Q: What does PBEsol give for neutral interstitial S in NiAs-type titanium monosulphide (calculated in a cell of 36 atoms)?
A: The maximum atomic displacement in the host lattice is 1.043 Å.

Task: estimate the PBEsol result for the (110) TiZrN2 surface (P4/mmm, tetragonal) (6.6 Å thick).
Answer: γ_surf 1.47 J/m²

Task: estimate the PBEsol+D3(BJ) result for the (110) surface of β-HgS (F-43m) (12.5 Å film).
Answer: calculated lowest direct bandgap 0.650 eV
In experiments on HgS (F-43m), the optical gap is 0.54 eV (film, absorption edge from transmission and reflection).

Q: What does LDA give for the (11-20) α-germanium(II) telluride surface (R3m, rhombohedral) (8.5 Å thick)?
A: The γ_surf is 0.40 J/m².

Q: What does PBE give for Be3Zn3S4Se2 (Cm, monoclinic) (remark: without LO-TO splitting)?
A: The top zone-centre optical mode is 557 cm^-1.

Q: What does SCAN give for ScInO3 (R-3) (remark: doubtful: it includes the strain energy of another functional's geometry)?
A: The ΔE_f is -2.87 eV atom⁻¹.

Q: What does PW91 give for ZnCuRh4O8 (F-43m) (remark: doubtful: it includes the strain energy of another functional's geometry)?
A: The ΔE_mix vs. Fd-3m ZnRh2O4 and Fd-3m CuRh2O4 is -3.774 meV/atom.

Q: What does LDA give for YScN2 (C2/m, monoclinic) (remark: doubtful: it includes the strain energy of another functional's geometry)?
A: The ΔE_f is -2.39 eV atom⁻¹.

Task: estimate the PBE+SOC result for the (001) face-centered cubic palladium surface (11.6 Å thick).
Answer: N(E) within ~0.2 eV of E_F 2.039 states/eV per atom

Task: estimate the PBEsol result for Ta substituting for Nb in Nb2MoN3 (P-6m2) (1 in 8).
Answer: N(E) within ~0.4 eV of E_F 0.313 states/eV per atom

Task: estimate the LDA result for the (100) TaTiRu2 surface (Pmma, orthorhombic) (8.8 Å thick) (remark: doubtful: it includes the strain energy of another functional's geometry).
Answer: γ_surf 2.58 J/m²

Q: What does PET-MAD-S 1.6+D3(BJ) (machine-learned potential) give for YScAl4N6 (Pm)?
A: The K_0 is 124 GPa.

Task: estimate the PBE result for a neutral O vacancy (next to 1 Al) in AlHf2VO8 (I-4) (24-atom cell).
Answer: net magnetic moment of the simulation cell (spin only) 2 μB and maximum spin magnetic moment on a single atom 0.946 μB

Task: estimate the revPBE+D3(BJ) result for indium metal (P63/mmc, hexagonal).
Answer: V/N 26.1 Å3/atom
In the lab, In (I4/mmm) shows a volume of 26.02 Å³/atom (diffraction).

Task: estimate the SevenNet-l3i5 (machine-learned potential) result for a neutral Rb-site vacancy in RbZn4As3 (P4/mmm, tetragonal) (32-atom cell, chemical potentials of the pure elements).
Answer: defect formation enthalpy ΔH_f 1.66 eV

Q: What does LDA give for the (010) Fe3CoPdNi surface (Amm2, orthorhombic) (7.3 Å thick)?
A: The vacuum work function is 4.58 eV.